First-principles data

We ran HSEsol on Rb2NaGaAs2 [Ibam, no. 72] and found that its net moment is 0.0 μB/atom. When Sr2PH [R-3m, no. 166] is calculated with DFT (r2SCAN), the volume is 27 Å³/atom. We ran DFT-PBE on Rb3TaTe4 [I-43m, no. 217] (ISPIN = 1) and found that its density is 4.37 g/cm³ and its cohesive energy is 3.30 eV/atom. When LaCuO [I4/mmm, no. 139] is calculated with DFT-PBE, the energy of formation is -1.4 eV/atom. We ran DFT (r2SCAN) on Cs2Ca2TeO6 [C2/m, no. 12] and found that its net moment is 0.0 μB/atom. When MgReO3 [R3c, no. 161] is calculated with hybrid DFT (HSE06), the computed least direct gap is 2.90 eV. We ran DFT (r2SCAN) on CaZnPb [P63/mmc] and found that its volume is 26 Å³/atom. We ran r2SCAN+D4 on Cd(OH)2·H2O [Cm, no. 8] and found that its net moment is 0.0 μB/atom. We ran PBEsol+DMFT at 600 K with a fixed double counting, paramagnetic on CoNi5Ga [Cm, no. 8] (double counting: fixed, kelvin: 600) and found that its paramagnet's gap by DMFT is 0.0 eV, its mass enhancement by DMFT is 2.2, its electronic heat capacity coefficient γ by DMFT, per formula unit is 95.9 mJ/(mol K²), its paramagnet's largest lasting local moment along one axis by DMFT is 1.1 μB and its largest instantaneous local moment along one axis by DMFT is 1.69 μB. We ran DFT (r2SCAN) on KNaO [P63/mmc] and found that its energy of formation is -1.2 eV/atom. When cobalt manganite (CoMn2O4) [I41/a, no. 88] is calculated with r2SCAN+U, the largest atomic moment is 3.36 μB, the magnetisation is 0.77 T and the lead of parallel spins over the best other order is -44 meV per magnetic atom. Measurements on CoMn2O4 (spinel) find a saturation moment per atom of 0.014 μB (4 K). We ran DFT (r2SCAN) on Sc2HfAu4Al2 [Amm2, no. 38] (ISPIN = 1) and found that its density is 11.15 g/cm³, its cohesive energy is 4.68 eV/atom and its states at Fermi level is 0.35 per eV per atom. When HfZrCu2P2 [P-3m1] is calculated with DFT (r2SCAN), the bulk modulus is 169 GPa. When Ni2F5 [P-1, no. 2] is calculated with r2SCAN+U, the net moment is 0.0 μB/atom. When HgCdO2 [Cm, no. 8] is calculated with DFT (r2SCAN), the volume is 15 Å³/atom. Experiment gives HgCdO2 (C2/m) a volume of 15.04 Å³/atom (diffraction). We ran DFT-PBE on Gd3CrS6 [C2/m, no. 12] and found that its density is 5.53 g/cm³, its energy above competing phases is 51 meV/atom and its cohesive energy is 5.06 eV/atom. When MgMn3As2 [P4/nmm, no. 129] (double counting: fixed, kelvin: 600) is calculated with PBEsol+DMFT at 600 K with a fixed double counting, paramagnetic, the paramagnet's gap by DMFT is 0.0 eV, the paramagnet's largest lasting local moment along one axis by DMFT is 3.8 μB and the largest instantaneous local moment along one axis by DMFT is 3.91 μB. When Zr2RhIrSn2 [P-4m2] is calculated with DFT (r2SCAN), the density is 9.28 g/cm³, the energy above competing phases is 29 meV/atom, the cohesive energy is 5.88 eV/atom and the states at Fermi level is 1.58 per eV per atom. We ran r2SCANh on InAlP2 [Pmn21] and found that its net moment is 0.0 μB/atom. We ran PBEsol+DMFT at 600 K with a fixed double counting on dimanganese arsenide (Mn2As) [P4/nmm, no. 129] (double counting: fixed, kelvin: 600) and found that its magnetic ions' share of the states at the poorer edge of the gap by DMFT, taken as 0 if there is no gap or a wide band sets it is 0.0 % and its mean lasting moment of the Mn atoms by DMFT is 3.3 μB. When SrBr2 [I41/amd] is calculated with DFT (r2SCAN), the net moment is 0.0 μB/atom. We ran r2SCAN+rVV10 on thorium nitride chloride (ThNCl) [P4/nmm, no. 129] and found that its net moment is 0.0 μB/atom. When K3NiCl5 [P63/mcm, no. 193] is calculated with r2SCAN+U, the volume is 25 Å³/atom. When CaMn2Al2 [Immm, no. 71] is calculated with DFT (r2SCAN), the energy of formation is -0.1 eV/atom.